Measurements on SrTiO3 (Pm-3m) find a volume of 11.91 Å³/atom (diffraction). Calculations on SrTiO3 (strontium titanate) [No. 99] with DFT-LDA yield a volume of 11.5 Å³ per atom.